compound; space group; measured; method; result
Co4NiIn5; P4/mmm; -; r2SCAN; "electron occupation of the 5p subshell per indium atom 2.4; indium 5p band centre (filled states only, Fermi level at zero) -4.07 eV"
L10 FePt; P4/mmm; FePt (L1_0 tetragonal, P4/mmm): bulk modulus 231 GPa (300 K, high-pressure synchrotron powder XRD); r2SCAN; "logarithmic volume derivative of the magnetic moment 0.36; B 219 GPa"
Rb2TaI2Br4; Fmmm; -; r2SCAN+rVV10 shifted to the HSE06 gap; "RI (long-wavelength limit) 2.01; ε∞ 4.05; index of refraction n for 589 nm light 2.12; optical anisotropy Δn in the long-wavelength limit 0.094; birefringence (λ = 589 nm) 0.128; photon energy at which the direct absorption coefficient reaches 1 μm⁻¹ 1.63 eV"
Sc2Fe2C3; C2/m; -; r2SCAN; density of states at the Fermi level 0.33 per eV per atom